{"formula": "cubic V12SnGeSi2", "sg": "Fm-3, No. 202", "xc": "GGA-PBEsol", "theoretical electronic band gap [eV]": 0.00}
{"formula": "monoclinic Ga5PN3As", "sg": "Cm, No. 8", "xc": "PBE+D3(BJ)", "theoretical electronic band gap [eV]": 0.00}
{"formula": "W2S3Se", "sg": "Cm", "case": "sheet, 1 layer", "xc": "r2SCAN meta-GGA", "theoretical electronic band gap [eV]": 1.93}
{"formula": "hcp iron", "sg": "P6_3/mmc, No. 194", "case": "(11-20) surface plane, 4.9 Å thin film", "xc": "GGA-PBE", "remark": "doubtful", "theoretical electronic band gap [eV]": 0.00, "measured": "bulk Fe (Im-3m): band gap 0 eV (a metal, no gap)"}